Task: estimate the HSE06 result for MgGaSiN3 [Cc] (+2% biaxial strain in the (001) plane).
Answer: theoretical band gap 4.64 eV

Task: estimate the HSE06 result for Ba$_2$OsN$_2$ [I4/mmm].
Answer: theoretical band gap 1.03 eV

Q: What does PBEsol+SOC give for Fe$_3$Ge$_2$ [R$\bar{3}$m] (moments aligned ↑↑↓) (remark: doubtful)?
A: The theoretical band gap is 0.00 eV.

Q: What does MS2 give for Mn$_3$Al$_3$SiGe$_2$ [Amm2]?
A: The theoretical band gap is 1.14 eV.

Task: estimate the r2SCAN+rVV10 result for Ba$_3$Sr$_2$CaPd$_3$Ag$_3$ [C2].
Answer: theoretical band gap 0.00 eV

Q: What does HSE06 give for MnFe2Co4Pd2 [P3m1]?
A: The theoretical band gap is 0.00 eV.

Task: estimate the PBEsol result for Ti$_4$GaSn [P$\bar{6}$m2].
Answer: theoretical band gap 0.00 eV

Task: estimate the HSE03 result for TlFeSe$_2$ [C2/m] (under uniaxial strain of -1% in the [010] direction) (remark: not the ground state; doubtful).
Answer: theoretical band gap 0.00 eV
As measured, unstrained TlFeSe2 (C2/m) has a band gap of 0.68 eV (electrical conductivity vs temperature).

Q: What does HSE06 give for FeHf2Si2 [Immm]?
A: The theoretical band gap is 0.00 eV.

Task: estimate the HSE06 result for Ca$_2$Au$_3$P [R$\bar{3}$m] (lattice fixed to that of Ca$_2$Rh$_3$P).
Answer: theoretical band gap 0.00 eV

Task: estimate the PBEsol+DMFT result for MoP [P-6m2].
Answer: theoretical band gap 0.00 eV
In experiments on it, the band gap is 0 eV (a metal, no gap).

Q: What does HSE06 give for potassium hexachlorocadmate (K$_4$CdCl$_6$) [R$\bar{3}$c] ((0001) in-plane biaxial strain of +3%, no out-of-plane cell relaxation)?
A: The theoretical band gap is 5.32 eV.

Q: What does GW (G0W0 from r2SCAN) give for SrBi$_2$O$_6$ [P$\bar{3}$1m] (under uniaxial strain of +1% in the [11$\bar{2}$0] direction)?
A: The theoretical band gap is 2.86 eV.
In experiments on unstrained SrBi2O6 (P-31m), the optical gap is 2.0 eV (diffuse reflectance).

Task: estimate the HSE06 result for Zn$_2$GaBiO$_6$ [R3].
Answer: theoretical band gap 1.97 eV

Q: What does HSE12 give for PtMo$_2$Se$_2$Te$_4$ [P$\bar{6}$m2] (ε$_{biax}$ = +2% in the (0001) plane)?
A: The theoretical band gap is 0.00 eV.

Q: What does HISS give for C$_9$H$_{10}$As$_2$ [P2$_1$]?
A: The theoretical band gap is 4.41 eV.